Simulation summary

crystal & space group & system & theory & volume [Å³/atom] & expt. \\
\hline
Ta2W2MoN5 & P3m1 & +2.4% uniaxial strain along [0001] & PBEsol & 10.4 & - \\
Sc2ZrTiAg8 & I4/mmm & - & r2SCAN & 18.2 & - \\
Hf$_2$S$_4$Se$_2$Sn & #156 & - & r2SCAN+D3(BJ) & 23.6 & - \\
AuCu$_2$InSn$_2$ & #115 & - & SevenNet-l3i5 (machine-learned potential) & 21.1 & - \\
Mg$_3$NiO$_4$ & #221 & -1.5% axial strain in the [110] direction & rigid-ion Morse (force field) & 9.4 & - \\
ordered Mg$_{0.5}$Hg$_{0.5}$Te & #115 & - & PBEsol+D3 & 32.5 & - \\
BaMg$_2$O$_3$ & #71 & +1.6% (100) biaxial strain & PBEsol & 13.3 & - \\
VNbRh6 & P4/mmm & - & HSE06 & 13.7 & - \\
Ge$_3$Se$_6$Sn$_2$ & #5 & - & PBEsol & 24.0 & - \\
AlGaLu$_2$N$_4$ & #12 & - & PET-MAD-S 1.6 (machine-learned potential) & 11.0 & - \\
MgCdSi2P4 & I-4 & - & r2SCAN & 21.0 & - \\
N$_4$VW$_3$ & #38 & - & PBEsol & 9.7 & - \\
Au & - & +1.5% (111) biaxial strain & N12 & 17.5 & unstrained Au (Fm-3m): volume 16.96 Å³/atom (diffraction) \\
CuGdOSe & #129 & - & HSEsol & 16.3 & - \\
AsBi$_2$Sb$_5$Ti$_4$ & #38 & - & PBEsol & 21.0 & - \\
CsBe4P3 & P4/mmm & - & PET-OMat-S (machine-learned potential) & 17.2 & - \\
ZnBi2ZrO6 & R3 & - & SevenNet-0 (machine-learned potential) & 14.2 & - \\
CdHg$_3$SSe$_2$Te & #8 & - & Stillinger-Weber (force field) & 28.6 & - \\
Al$_4$GeLa$_2$SiZn$_2$ & #38 & - & vdW-DF2 & 21.4 & - \\
BNiRh$_2$Y & #123 & - & BLYP & 14.8 & - \\
Al$_2$B$_2$GaP$_5$ & #8 & +1.5% axial strain in the [010] direction & PBEsol & 16.6 & - \\
Al$_6$NbTi$_4$W & #12 & - & r2SCAN+D3(BJ)-ATM & 15.7 & - \\
SrMgGe & Pnma & - & N12 & 24.9 & - \\
Ca$_2$InO$_6$Sb & #12 & -1.6% (100) biaxial strain & r2SCAN & 12.4 & - \\